PBE predicts that cubic TaFeLaCsO₆ in F4̄3m, No. 216 has a largest spin moment on one atom of 3.988 μB. PBEsol predicts that NaLiMn4S8 in F-43m (at 5 GPa) has a largest spin moment on one atom of 2.446 μB. When Co3O4 (Fd-3m) is measured, the ordered moment is 3.02 μB (normal spinel, for Co). r2SCAN predicts that cubic Co₃O₄ in Fd3̄m, No. 227 has a largest spin moment on one atom of 2.817 μB. r2SCAN predicts that tetragonal NiCdF₄ in P4/mmm, No. 123 (remark: not the ground state) has a largest spin moment on one atom of 1.747 μB. LDA (VWN) gives tetragonal VMgPCl in P4/mmm, No. 123 (-0.75% (001) biaxial strain) a largest spin moment on one atom of 2.402 μB. LDA predicts that CaMn2SbBi in P3m1 (+1.6% uniaxial strain along [11-20], other dimensions held) has a largest spin moment on one atom of 3.322 μB. PBE+U gives orthorhombic Nb₂EuLi₂O₇ in Cmcm, No. 63 a largest spin moment on one atom of 6.610 μB. PBE+U predicts that Mn2FeNbO6 in R3 has a largest spin moment on one atom of 4.590 μB. PBE gives orthorhombic SnFeHf in Pnma, No. 62 a largest spin moment on one atom of 0.000 μB. PBE+U gives rhombohedral HgFe₃Cs₄F₁₂ in R3̄m, No. 166 a largest spin moment on one atom of 4.370 μB. HSE06 predicts that monoclinic Ba₂H₆CoO₆ in P2₁/c, No. 14 has a largest spin moment on one atom of 2.590 μB. PBE gives ScBi2FeO6 in R3 a largest spin moment on one atom of 3.717 μB. PBEsol gives tetragonal ZnCoCs₆Cl₁₀ in I4̄2m, No. 121 (uniaxially strained by -0.8% along [110]) a largest spin moment on one atom of 2.380 μB, an energy relative to the unstrained cell of 0.174 meV/atom and a uniaxial stress, positive in tension of -0.144 GPa. PBEsol gives cubic MoLi₃F₆ in Fm3̄m, No. 225 (at 15 GPa) a largest spin moment on one atom of 2.445 μB. Experimentally, Ni (fcc, Fm-3m) has an ordered moment of 0.6 μB (for Ni, 0 K, neutron diffraction). PBE predicts that hcp Ni in P63/mmc (spins alternating (11-20) planes) has a largest spin moment on one atom of 0.150 μB and an energy relative to the ferromagnetic start of 64.62 meV per Ni atom. LDA predicts that cubic MnZn₆O₈ in Fm3̄m, No. 225 has a largest spin moment on one atom of 2.381 μB. PBEsol gives tetragonal AlFeLa₂O₆ in P4/mmm, No. 123 (remark: doubtful) a largest spin moment on one atom of 2.365 μB. r2SCAN gives tetragonal MnFe₂Cs₅O₆ in I4̄2d, No. 122 a largest spin moment on one atom of 4.170 μB. r2SCAN predicts that trigonal SnCr₅La₃O₁₄ in P321, No. 150 has a largest spin moment on one atom of 2.850 μB. PBE+U predicts that Cs2Mn4Zn2O7 in P42/mnm has a largest spin moment on one atom of 4.540 μB. PBE+D3(BJ) predicts that trigonal ordered VSnS₃.₅Se₀.₅ in P3m1, No. 156 (uniaxially strained by -1% along [112̄0]) has a largest spin moment on one atom of 1.088 μB, an energy relative to the unstrained cell of 0.722 meV/atom and a uniaxial stress, positive in tension of -1.176 GPa. r2SCAN predicts that orthorhombic MnInO₂ in Pna2₁, No. 33 has a largest spin moment on one atom of 4.440 μB. PBE predicts that tetragonal CoFe₄B₂P in I4/mcm, No. 140 has a largest spin moment on one atom of 1.570 μB. r2SCAN predicts that tetragonal VTi₃O₈ in P4̄m2, No. 115 has a largest spin moment on one atom of 1.050 μB. PBE+U gives Gd2Ti2O5Te2 in I4/mmm a largest spin moment on one atom of 6.860 μB. As measured, unstrained MnPS3 (monoclinic layered, antiferromagnetic, C2/m) has an ordered moment of 4.43 μB (for Mn, neutron powder diffraction). r2SCAN predicts that monoclinic MnPS₃ in C2/m, No. 12 (+1% (001) biaxial strain) has a largest spin moment on one atom of 4.266 μB. rev-vdW-DF2 predicts that SnVMoSe6 in P3m1 has a largest spin moment on one atom of 1.234 μB. PBEsol predicts that monoclinic MnCdSeTe in Cm, No. 8 (uniaxially strained by -1.5% along [100]) has a largest spin moment on one atom of 3.936 μB, an energy relative to the unstrained cell of 0.710 meV/atom and a uniaxial stress, positive in tension of -0.510 GPa. PBEsol predicts that spinel Cr₂CdSe₄ in Fd3̄m, No. 227 has a largest spin moment on one atom of 2.949 μB. PBE+U predicts that monoclinic PtMnLi₂O₄ in P2/c, No. 13 has a largest spin moment on one atom of 4.590 μB. PBE predicts that tetragonal Ni₂PdY₂ in P4/mbm, No. 127 has a largest spin moment on one atom of 0.000 μB. PBE+U gives orthorhombic CuGd₂KSe₄ in Cmcm, No. 63 a largest spin moment on one atom of 6.870 μB.